Computed values

rVV10 predicts that ordered GeS₀.₅Se₀.₅ in P2₁/m, monoclinic has a volume of 23.7 Å³ per atom.
PBEsol gives Ga₂NAs in P4̄m2, tetragonal a volume of 16.4 Å³ per atom.
As measured, NiSi (Pnma) has a volume of 12.09 Å³/atom (diffraction). MACE-MPA-0 (machine-learned potential) predicts that nickel monosilicide in Pmmn, orthorhombic (remark: doubtful: it relaxed to a cell whose proportions differ from the given one's by over 8%) has a volume of 11.5 Å³ per atom.
PBE gives PbSnSb2 in P-6m2 a volume of 38.3 Å³ per atom.
PET-MAD-S 1.6 (machine-learned potential) gives Zr₃N₂ in C2/m, monoclinic a volume of 15.0 Å³ per atom.
PET-OMAD-S (machine-learned potential) gives Hf₅CN₄ in I4/m, tetragonal a volume of 11.5 Å³ per atom.
When InSb (F-43m) is measured, the volume is 33.98 Å³/atom (diffraction). revTPSS predicts that zinc-blende InSb in F-43m has a volume of 35.2 Å³ per atom.
PBEsol gives ordered Na₀.₇₅Li₀.₂₅F in Pm3̄m, cubic a volume of 11.5 Å³ per atom.
PET-OMat-S (machine-learned potential) gives Al₇P₃As₄ in C2, monoclinic a volume of 22.3 Å³ per atom.
Tersoff (force field) gives Si5Ge3 in Cm a volume of 22.1 Å³ per atom.
PBEsol gives Ti₂Cu in I4/mmm, tetragonal a volume of 14.9 Å³ per atom.
r²SCAN+rVV10 predicts that Pt₄O₄SeS₃ in P3m1, trigonal has a volume of 14.4 Å³ per atom.
PBEsol predicts that ordered Mg₀.₂₅Zn₀.₇₅O in Imm2, orthorhombic has a volume of 11.2 Å³ per atom.
PBE gives W3MoSi8 in Cmmm a volume of 13.7 Å³ per atom.
PBE predicts that YGaAlN₃ in Cc, monoclinic has a volume of 13.1 Å³ per atom.
SevenNet-0 (machine-learned potential) predicts that InAuSn8 in C222 (remark: doubtful: it relaxed to a cell whose proportions differ from the given one's by over 8%) has a volume of 27.8 Å³ per atom.